Computed values

We ran AM05 on VSiC2 (P3m1) (on the lattice of WSiC2) and found that its density of states within about 0.2 eV of the Fermi energy is 0.322 states/eV per atom.
When ScAlN2 (scandium aluminum nitride) (P3m1) (under uniaxial strain of -0.75% in the [0001] direction) is calculated with SevenNet-l3i5+D3(BJ) (machine-learned potential), the energy relative to the unstrained structure is 0.240 meV atom⁻¹ and the uniaxial tensile stress (negative in compression) is -0.814 GPa.
We ran DFT (PBE) on SnSiO4 (P2) and found that its directionally averaged hole effective mass (harmonic mean) is 4.746 m0.
When wurtzite AlN (P63mc) (+1.6% biaxial strain in the (10-10) plane, other dimensions held) is calculated with PBE+D3(BJ) (remark: without LO-TO splitting), the highest optical phonon frequency at Γ is 698 cm^-1. Experimentally, AlN (F-43m) has a highest zone-centre phonon of 646 cm⁻¹ (film, infrared spectroscopic ellipsometry).